Computed values

BaPdO3 (P63/mmc) by DFT (r2SCAN) => net magnetic moment 0.00 μB per atom
trigonal Nb3SeS4 (P3m1) by r2SCAN+rVV10 => density 5.30 g/cm³, energy above competing phases 89 meV/atom, cohesive energy 5.59 eV/atom, states at Fermi level 0.44 per eV per atom
hexagonal CoV3N4 (cobalt vanadium nitride) (P6_3/mmc), neutral nitrogen monovacancy by DFT (r2SCAN) => change of the net moment by a vacancy 0.49 μB
BeSnO3 (R-3c) by DFT (r2SCAN) => bulk modulus 210 GPa
TaNbC2 (Fd-3m) by DFT (r2SCAN) => net magnetic moment 0.00 μB per atom
La2NiSi2 (Cmcm) by DFT (r2SCAN) => net magnetic moment 0.00 μB per atom
tetragonal La4GeS3 (I4/mmm) by r2SCAN+rVV10 => formation energy -2.14 eV per atom
ZnGe2S3 (Imm2) by DFT (r2SCAN) => density 3.50 g/cm³, energy above competing phases 92 meV/atom, cohesive energy 3.43 eV/atom
IrSiTe (C2/c) by r2SCAN+rVV10 => formation energy -0.52 eV per atom
rhombohedral Sr2PI (R-3m) by DFT (r2SCAN) => density 3.97 g/cm³, energy above competing phases -78 meV/atom, cohesive energy 3.74 eV/atom
Chevrel-phase MgMo3Se4 (P-1) by r2SCANh => theoretical least direct gap 2.07 eV, theoretical band gap with spin-orbit coupling 1.94 eV, density 6.27 g/cm³, energy above competing phases -22 meV/atom
ferroelectric lithium tantalate (R3c) by hybrid DFT (HSE06) => theoretical least direct gap 5.44 eV, density 7.46 g/cm³, energy above competing phases -38 meV/atom [measured: smallest direct gap = 4.9 eV (298 K), density = 7.454 g/cm³ (trigonal, 298 K, X-ray density)]
MnCo7 (Fm-3m) by DFT (r2SCAN) => volume 11.2 Å³ per atom
orthorhombic InGaS2 (indium gallium sulfide) (Pmn2_1) by DFT (r2SCAN) => shear modulus 21 GPa, Young's modulus 50 GPa
BaCaZn2Ga2O7 (Pna21) by hybrid DFT (HSE06) => theoretical band gap 4.04 eV
tetragonal AgMg2GaS4 (silver magnesium gallium sulfide) (I-42m) by r2SCANh => formation energy -1.18 eV per atom
AlNbBr8 (Cmcm) by hybrid DFT (HSE06) => theoretical least direct gap 2.47 eV, theoretical band gap with spin-orbit coupling 2.40 eV
orthorhombic Li4TaSb11O32 (Fmmm) by hybrid DFT (HSE06) => volume 11.1 Å³ per atom
Sr6Mn2TiGe3O18 (P4mm) by DFT (r2SCAN) => density 5.92 g/cm³, energy above competing phases 45 meV/atom, cohesive energy 5.49 eV/atom
orthorhombic HfSiO4 (hafnium silicate) (Cmcm) by DFT (r2SCAN) => bulk modulus 118 GPa
monoclinic Ga3F8 (gallium fluoride) (C2/c) by DFT (r2SCAN) => electronic permittivity by r2SCAN 2.47
tetragonal CdF2 (cadmium fluoride) (P4_2/mnm) by hybrid DFT (HSE06) => formation energy -2.31 eV per atom [measured: CdF2 (Fm-3m): formation enthalpy = -2.384 eV/atom (298 K)]
MgHf(BO3)2 (R-3) by a hybrid's calculation of manganese's light (HSE06 ΔSCF on r2SCAN+U's structure, scaled to measurement) => energy of Mn²⁺'s emission 1.95 eV
tetragonal intermetallic LaPdGa6 (P4/mmm) by DFT (r2SCAN) => bulk modulus 87 GPa
orthorhombic YB2C2 (Pbam) by DFT (r2SCAN) => net magnetic moment 0.00 μB per atom
tetragonal Mn4BBi2 (I4/mcm) by a learned potential, on slabs that it relaxed and DFT didn't => mean surface energy of the equilibrium shape, from slabs that a learned potential relaxed and DFT didn't 0.84 J/m², share of the equilibrium shape on its main form of face, from slabs that a learned potential relaxed and DFT didn't 61 %, flatness of the equilibrium shape, from slabs that a learned potential relaxed and DFT didn't 1, elongation of the equilibrium shape, from slabs that a learned potential relaxed and DFT didn't 1.49, sphericity of the equilibrium shape, from slabs that a learned potential relaxed and DFT didn't 0.88
tetragonal intermetallic Ta4NbRe5 (I4/mmm) by DFT (r2SCAN) => volume 16.2 Å³ per atom
rhombohedral Na2NiAl10O17 (sodium nickel aluminum oxide) (R-3m) by DFT (r2SCAN) => theoretical band gap 3.40 eV
BaTi(PO4)2 (C2/m) by DFT (r2SCAN) => shear modulus 46 GPa, Young's modulus 113 GPa
(010)-oriented monoclinic Ca4ScGa2AlO10 surface (P2_1/c) by DFT (PBEsol) => surface energy 1.18 J/m²
trigonal MgZn2As2 (magnesium zinc arsenide) (P-3m1), (01-11) facet, against: TiO2 by r2SCAN+rVV10 => semilocal ionisation energy 4.15 eV, semilocal electron affinity 3.67 eV
Fe3AlSi2 (P4/mmm), (103) surface, no spin by DFT (r2SCAN) => surface energy 2.45 J/m²